hexagonal PtTe (space group P6<sub>3</sub>/mmc) by DFT-PBEsol => mean atomic volume 21.4 Å³ per atom [experimental value: volume = 19.93 Å³/atom (diffraction)]
cubic Ba<sub>4</sub>O<sub>3</sub>S (space group Pm-3m) by PET-OMAD-S (machine-learned potential) => mean atomic volume 24.3 Å³ per atom